Calculated properties

RuWSi in P31m, Al-for-Si substitution ($\mathrm{Al_{Si}}$) (3-fold site), 1/9 substitution by r2SCAN+SOC (remark: doubtful: it includes the strain energy of another functional's geometry) => substitution energy E$_{sub}$ 0.95 eV
rock salt AlAs (001), 5.2 Å thick film by PBEsol => surface energy σ 0.44 J/m2
ZnTiTaSi in Fmmm by MACE-MPA-0 (machine-learned potential) => bulk modulus K 170 GPa
ZnHgTe$_2$ in P$\bar{4}$m2, neutral missing Zn atom ($\mathrm{v_{Zn}}$), vs. pure elements, 32 atoms/cell by PBE (remark: doubtful) => defect formation energy 1.81 eV
GaLiTe$_2$ in R3m by RPBE => calculated band gap 0.00 eV [measured: GaLiTe2 (chalcopyrite, I-42d): band gap = 2.31 eV]
B4SbAs3 in P-43m by PBEsol => V/N 14.7 Å^3/atom
AgSe in F$\bar{4}$3m, neutral missing Se atom ($\mathrm{v_{Se}}$), 32-atom supercell by PBEsol => average DOS within approximately ±0.4 eV of the Fermi level 0.747 states/eV per atom
CdSe in P6$_3$/mmc by PBE (remark: doubtful) => average DOS within approximately ±0.4 eV of the Fermi level 0.051 states/eV per atom
TaSiC$_2$ in R3m, neutral C-on-Si antisite defect ($\mathrm{C_{Si}}$), 28-atom supercell by PBEsol => average DOS within approximately ±0.4 eV of the Fermi level 0.373 states/eV per atom
SiGe in I-4m2, C substituting for Ge (next to 2 Ge and 2 Si), under -0.8% of biaxial strain in the (001) plane, 1 in 15 by PBEsol => calculated largest gap near E$_F$ 0.362 eV, calculated HOMO-LUMO energy gap ΔE$_{HL}$ 0.362 eV [measured: Si0.5Ge0.5 (alloy, amorphous): optical gap = 1.43 eV (film, hydrogenated a-Si,Ge:H, about 50 at.% Ge, magnetron sputtered, Tauc plot)]
diamond cubic Si (110) in Fd$\bar{3}$m, 3.8 Å thick hydrogen-passivated film by rSCAN => electron affinity 2.93 eV
WMoS4 in P-6m2, neutral Mo vacancy, 24-atom cell by LDA (remark: doubtful: the moment doesn't fit the electron count, so bands are partly filled on this k-mesh) => calculated HOMO-LUMO energy gap ΔE$_{HL}$ 0.000 eV
Sn$_2$SiGeO$_8$ in Imm2 by PBE+D3(BJ) => ΔH$_f$ -1.75 eV atom⁻¹
Co$_2$C (001) in Pnnm, 5.7 Å thick film by MACE-MPA-0 (machine-learned potential) => surface energy σ 2.37 J/m2
AuCa$_2$N in Cmcm by r2SCAN => calculated band gap 0.00 eV
hcp Ag (0001), 7.1 Å thick film by WC+SOC => average DOS within approximately ±0.2 eV of the Fermi level 0.308 states/eV per atom
GaAlO$_3$ in R$\bar{3}$ by PBEsol => ΔH$_f$ -2.55 eV atom⁻¹
cristobalite-type BPO$_4$ in I$\bar{4}$, neutral missing P atom ($\mathrm{v_{P}}$), 48-atom supercell by PBE+D3 => net spin magnetisation per cell 5 Bohr magnetons, largest single-site spin moment (m$_{max}$) 1.177 Bohr magnetons
Sc4InB2N7 in Cm by PBE => hole effective mass m$_h$* harmonically averaged over directions 0.617 m₀
Nb$_3$WO$_8$ in Pmmm by MACE-MPA-0 (machine-learned potential) => V/N 12.3 Å^3/atom
LaFeO3 in R-3c by r2SCAN (remark: doubtful: it includes the strain energy of another functional's geometry) => ΔH$_f$ -2.73 eV atom⁻¹ [measured: LaFeO3 (Pnma): formation enthalpy = -1374 kJ/mol, or -2.848 eV/atom (298 K)]
TiZrSi$_4$ in P2/c by vdW-DF-C09 (remark: doubtful: it includes the strain energy of another functional's geometry) => ΔH$_f$ -0.62 eV atom⁻¹
AlGa$_2$P$_3$ (100) in I$\bar{4}$m2, 7.7 Å thick film by PBE+D3 => electron affinity 4.24 eV
Ru, (111)-oriented slab, ~11 Å thick by PBEsol => WF 5.09 eV